compound & symmetry & case & lab value & theory & remark & result \\
\hline
HfNbMo$_2$N$_4$ & P2/m, #10 & - & - & DFT-PBEsol & - & mass per unit volume 10.33 g/cm³; mean nearest-neighbor separation 2.188 angstrom; lattice constant a 4.979 angstrom; b 2.920 angstrom; unit-cell edge length c 5.741 angstrom; conventional unit-cell parameter β 90.03 ° \\
PdPt$_3$ & I4/mmm, #139 & on the lattice of PdCu3 & - & DFT-r2SCAN & - & basal-plane ρλ 3.847 10⁻¹⁶ Ω m²; ρλ along the c-axis 4.316 10⁻¹⁶ Ω m² \\
A15-type V$_3$Ge & - & +2.4% shear strain between [001] and [110] & - & DFT-HSE06 & - & density of states N(E) averaged over approximately E$_F$ ± 0.2 eV 0.947 states/eV per atom; strain energy E$_s$ 0.073 meV per atom; shear stress σ$_s$ 0.986 GPa \\
lithium metagermanate & Cc, #9 & - & Li2GeO3 (Cmc21): optical gap = 6.0 eV & DFT-r2SCAN & - & calculated electronic band gap 4.22 eV \\
ZrMoRu & I4mm, #107 & - & - & DFT-PBEsol & - & elastic Debye temperature θ$_D$ 334.6 K \\
BaHCl$_2$ & P2/m, #10 & - & - & DFT-HSE06 & - & calculated electronic band gap 6.85 eV \\
Zn3Hg2Te5 & R3m & - & - & DFT-PBEsol & without LO-TO splitting & highest phonon wavenumber at q = 0 (without LO–TO splitting) 191 1/cm \\
LiZnBO$_3$ & P-1, #2 & - & - & r²SCAN+D3(BJ)-ATM & - & mean electronic dielectric constant ε$_∞$ 2.924; isotropically averaged refractive index n(λ → ∞) 1.710 \\
BeMg4Se5 & I-4 & - & - & DFT-r2SCAN & - & reciprocal of the direction-averaged inverse hole effective mass 0.528 mₑ \\
KLi$_2$F$_3$ & Immm, #71 & +1.6% biaxial strain in the (010) plane, other dimensions held & - & PET-MAD-S 1.6 (machine-learned potential) & - & lowest optical phonon frequency at Γ (imaginary shown as negative) 124.9 1/cm \\
VPtNi & P-6m2 & - & - & vdW-DF & - & average volume per atom 13.8 A^3/atom \\
MgScCuTe$_3$ & P2$_1$/m, #11 & - & - & DFT-r2SCAN & - & mass per unit volume 5.563 g/cm³; mean nearest-neighbor separation 2.789 angstrom; lattice constant a 8.028 angstrom; b 4.037 angstrom; unit-cell edge length c 9.702 angstrom; conventional unit-cell parameter β 101.8 ° \\
BaGa2SiN4 & I-42m & - & - & PET-MAD-S 1.6 (machine-learned potential) & - & shear modulus (VRH average) 67.37 GPa; isotropic Young's modulus in the Voigt–Reuss–Hill (VRH) scheme 175.1 GPa; C11 239.3 GPa; C12 115.2 GPa; C13 117.8 GPa; C33 159.2 GPa \\
Ba$_2$LuPO$_6$ & Fm-3m, #225 & - & - & DFT-HSE06 & - & calculated electronic band gap 6.29 eV \\
antiperovskite tetracobalt nitride & - & +0.8% biaxial strain in the (001) plane & - & DFT-PBEsol & - & lowest optical phonon frequency at Γ (imaginary shown as negative) 99.87 1/cm \\
Cs3RbSe2 & P-4m2 & - & - & DFT (LDA) & - & average volume per atom 44.0 A^3/atom \\
KNa$_5$H$_4$F$_2$ & Cm, #8 & - & - & DFT-HSE06 & - & electron band mass 0.56 mₑ \\
PbHg$_2$ZnTe$_4$ & Pmm2, #25 & - & - & DFT-r2SCAN & - & average volume per atom 36.2 A^3/atom \\
GaAl$_2$N$_3$ & P-3m1, #164 & at 12 GPa & - & DFT-r2SCAN & without LO-TO splitting & highest phonon wavenumber at q = 0 (without LO–TO splitting) 832 1/cm \\
ZnPbF$_6$ & R-3, #148 & +3% uniaxial strain along [1-100] & - & DFT-HSE06 & - & calculated electronic band gap 4.11 eV \\
KRbTeSe & P3m1, #156 & - & - & DFT-PBEsol & - & lowest optical phonon frequency at Γ (imaginary shown as negative) 37.46 1/cm \\
AgCuZnSiTe$_3$Se & P1, #1 & - & - & DFT-HSE06 & - & avg. distance from Te to its 4 NNs 2.644 angstrom \\
BaIn$_2$S$_2$Se$_2$ & Cccm, #66 & - & - & MACE-MPA-0 (machine-learned potential) & - & shear modulus (VRH average) 14.40 GPa; isotropic Young's modulus in the Voigt–Reuss–Hill (VRH) scheme 36.60 GPa; ν$_H$ 0.271; longitudinal wave speed c$_L$ in a polycrystal 3.195 km/s; transverse sound velocity v$_t$ of the polycrystalline aggregate 1.791 km/s; elastic Debye temperature θ$_D$ 188.7 K \\
Hf2IrAl3 & R-3m & - & - & SCAN & - & ΔE$_f$ -0.82 eV per atom \\
Hf$_2$TiSe$_4$S$_2$ & C2/m, #12 & - & - & MACE-MPA-0+D3(BJ) (machine-learned potential) & - & ΔE$_f$ -1.41 eV per atom \\
ZrTaC & R3m, #160 & - & - & DFT-HSE06 & - & C13 106.0 GPa; C33 328.8 GPa; C44 18.00 GPa; ν$_H$ 0.384; longitudinal wave speed c$_L$ in a polycrystal 4.925 km/s; transverse sound velocity v$_t$ of the polycrystalline aggregate 2.141 km/s \\
Ag2Al2STe3 & C2 & at 1.5 GPa & - & SevenNet-l3i5 (machine-learned potential) & without LO-TO splitting & highest phonon wavenumber at q = 0 (without LO–TO splitting) 390 1/cm \\
B1 gallium nitride & - & -3% biaxial strain in the (111) plane & unstrained GaN (wurtzite, P63mc): band gap = 3.44 eV (300 K) & DSH & - & calculated electronic band gap 2.72 eV \\
TiNb6Ga & Amm2 & - & - & rMS-RPBEl & - & density of states N(E) averaged over approximately E$_F$ ± 0.2 eV 1.100 states/eV per atom \\
NaZr$_2$AsTe$_2$ & R-3m, #166 & - & - & BEEF-vdW & - & calculated electronic band gap 0.00 eV \\
Ba2AlO3Br & P4/nmm & - & - & DFT-r2SCAN & - & calculated electronic band gap 3.63 eV \\
TiW3B4 & Pmm2 & - & - & GAM & - & calculated electronic band gap 0.00 eV \\